Task: estimate the HSE06@PBE result for ordered Mg₀.₅Zn₀.₅F₂ (I4₁md).
Answer: computed energy band gap 7.3 eV

Q: What does revPBE give for ordered AgBr₀.₅Cl₀.₅ (P4/mmm)?
A: The computed energy band gap is 0.7 eV.

Q: What does PET-MAD-S 1.6+D3(BJ) (machine-learned potential) give for ordered AlSb₀.₇₅P₀.₂₅ (P4̄3m)?
A: The κl,avg (300 K) is 32.95 W/(m·K) and the mean phonon thermal conductivity κph at 300 K, excluding phonon-isotope scattering is 33.88 W/(m·K).

Task: estimate the SevenNet-l3i5 (machine-learned potential) result for ordered Mo₀.₅W₀.₅C (P6̄m2).
Answer: volume per atom 11 A^3/atom

Task: estimate the LDA result for W (Im3̄m).
Answer: D(E) averaged from about 0.4 eV below to about 0.4 eV above EF 0.508 states/eV per atom

In experiments on Si (Fd-3m), the volume is 20.02 Å³/atom (298 K, diffraction).
Task: estimate the PBEsol result for beta-tin Si (I41/amd).
Answer: volume per atom 15 A^3/atom

Q: What does SevenNet-0 (machine-learned potential) give for fluorite-type H₂La (+3% biaxial strain parallel to (001), zero out-of-plane strain)?
A: The total energy per atom referenced to zero strain is 10.28 meV per atom and the mean in-plane stress (negative in compression) is 3.465 GPa.

Q: What does LDA give for N₂TaW (P6̄m2)?
A: The volume per atom is 10 A^3/atom.

Q: What does GW (G0W0 from PBE) give for Li2CN2 (I4/mmm)?
A: The computed direct gap Eg,dir is 5.914 eV.

Experimentally, unstrained Mg2O4Si (Fd-3m) has a highest zone-centre phonon of 834 cm⁻¹ (Raman).
Task: estimate the PBEsol result for ringwoodite (Mg₂O₄Si) (+0.8% (001) biaxial strain) (remark: without LO-TO splitting).
Answer: highest optical phonon frequency at Γ 801 cm⁻¹

Task: estimate the GLLB-SC result for AgCl₆Cs₂Sb double perovskite.
Answer: average electron effective mass 0.36 m_e

Q: What does PBEsol+U give for ordered Mg₀.₅Zn₀.₅O (P6̄m2) (-2% (0001) biaxial strain)?
A: The reciprocal of the direction-averaged inverse hole effective mass is 1.088 m_e, the total energy per atom referenced to zero strain is 7.924 meV per atom and the mean in-plane stress (negative in compression) is -5.933 GPa.